Simulation summary

monoclinic MnBiS2Cl (C2/m) by DFT-PBEsol -> E_f -0.6 eV per atom
tetragonal SrMnSi2 (I4/mmm) by DFT (LDA) -> E_f -0.2 eV per atom
trigonal ordered Zr0.5Ti0.5O2 (P-3m1) by DFT (LDA) (remark: doubtful: it includes the strain energy of another functional's geometry) -> E_f -3.3 eV per atom [expt.: ZrTiO4 (alloy, Pbcn): formation enthalpy = -2024 kJ/mol, or -3.497 eV/atom (298 K, oxide-melt solution calorimetry)]
hexagonal TaN (P6_3/mmc) by LAK (remark: doubtful: it includes the strain energy of another functional's geometry) -> E_f -0.9 eV per atom [expt.: TaN (hexagonal): formation enthalpy = -251 kJ/mol, or -1.3 eV/atom (298 K)]
monoclinic Pt2Ni2SiGe3 (Pm) by AM05 (remark: doubtful: it includes the strain energy of another functional's geometry) -> E_f -0.5 eV per atom
SrHfCu10 (P6/mmm) by DFT (LDA) (remark: doubtful: it includes the strain energy of another functional's geometry) -> E_f 0.0 eV per atom
trigonal GaAl2B3N6 (P3m1) by LAK -> E_f -0.9 eV per atom
tetragonal PrFe2GaPb (I4mm) by DFT (LDA) (remark: not the ground state) -> E_f -0.1 eV per atom